Simulation summary

compound	symmetry	functional	result	experiment
TiCuGa	Cmcm	r2SCAN	optical reflectivity R at 450 nm 53 %; optical reflectivity R at 550 nm 54 %; optical reflectivity R at 633 nm 55 %; optical reflectivity R at 650 nm 54 %	-
Cu6TiMoSe8	P-42m	r2SCAN	occupation n_3d per Cu atom 9.7; DOS-weighted average of E − E$_{F}$ over occupied Cu 3d states -2.94 eV; occupation n_3d per Ti atom 2.9; DOS-weighted average of E − E$_{F}$ over occupied Ti 3d states -2.34 eV; occupation n_4d per Mo atom 5.3; DOS-weighted average of E − E$_{F}$ over occupied Mo 4d states -4.44 eV	-
triclinic C$_{10}$H$_{12}$N$_{6}$O$_{4}$S$_{2}$	P$\bar{1}$, no. 2	HSE06	computed min. direct gap 4.44 eV; computed fundamental gap including spin–orbit effects 4.43 eV	-
Tl2MgCl3F	Immm	r2SCAN+rVV10	⟨V$_{Bader}$⟩(Tl) 29.3 Å3; ⟨V$_{Bader}$⟩(Mg) 5.2 Å3; ⟨V$_{Bader}$⟩(Cl) 28.5 Å3; ⟨V$_{Bader}$⟩(F) 15.5 Å3	-
rhombohedral Zn$_{8}$Au$_{6}$Sc	R$\bar{3}$, no. 148	r2SCAN	formation energy from the elements -0.3 eV/atom	-
α-Sr3(PO4)2	R-3m	r2SCAN	shear modulus G 49.4 GPa; Young's modulus 127 GPa; Poisson ratio 0.28; crystallographic density D$_{x}$ 4.52 g/cc; bulk modulus −V(∂P/∂V) 96.2 GPa; universal anisotropy index A^U 0.36	density = 4.53 g/cm³ (trigonal), bulk modulus = 89.5 GPa (powder, room-temperature synchrotron XRD in multianvil press to 20 GPa)
tetragonal Ga$_{2}$SiTe	I$\bar{4}$2d, no. 122	GW (G0W0 from r2SCAN)	computed min. direct gap 1.68 eV; quasi-particle pole strength at the valence band top 0.77; quasiparticle weight at the conduction band minimum 0.78; computed fundamental gap including spin–orbit effects 1.43 eV; computed spin-orbit-corrected direct band-gap energy 1.54 eV	-
monoclinic C$_{10}$H$_{11}$N$_{3}$O$_{3}$	Cc, no. 9	r2SCAN+rVV10	H–O nearest-neighbor distance 0.99 angstrom; H–N nearest-neighbor distance 1.02 angstrom; C–H nearest-neighbor distance 1.08 angstrom; C–O nearest-neighbor distance 1.24 angstrom; C–N nearest-neighbor distance 1.29 angstrom; d$_{NN}$(C–C) 1.38 angstrom	-